First-principles data

| compound | space group | case | measured | method | remark | result |
|---|---|---|---|---|---|---|
| Cu₂ZnIn₂S₅ (copper zinc indium sulfide) | Cm | (312) surface plane | - | r²SCAN | - | γ_surf 0.5 J/m^2 |
| Hg3Cd8WTe12 | P1 | - | - | r2SCAN+rVV10 | the magnetic order is undecided | net spin moment 0.0 μB/atom |
| Hf₅BN₄ | Cmcm | - | - | r²SCAN | - | γ (most stable face and termination) 1.47 J/m^2; electron work function for the energetically most favorable surface orientation and termination 1.81 eV |
| CuZnAuSiSe₂S₂ | P2₁ | - | - | r²SCAN | - | net spin moment 0.0 μB/atom |
| Ca2NiPtP2 | Pmc21 | - | - | HSE06 | - | calculated band gap Eg 0.3 eV |
| B2 IrGa | - | - | formation enthalpy -86.6 kJ/mol (298 K, direct synthesis calorimetry) | r²SCAN | - | ΔHf -0.4 eV/atom |
| PtIn₁₆Nb₁₅O₄₈ (platinum indium niobium oxide) | R3 | - | - | r2SCAN+rVV10 | - | incompressibility 42 GPa |
| YNi₆Ge₄ (yttrium nickel germanide) | P6̄m2 | (303̄1) surface plane, no spin | - | r²SCAN | - | γ_surf 1.5 J/m^2 |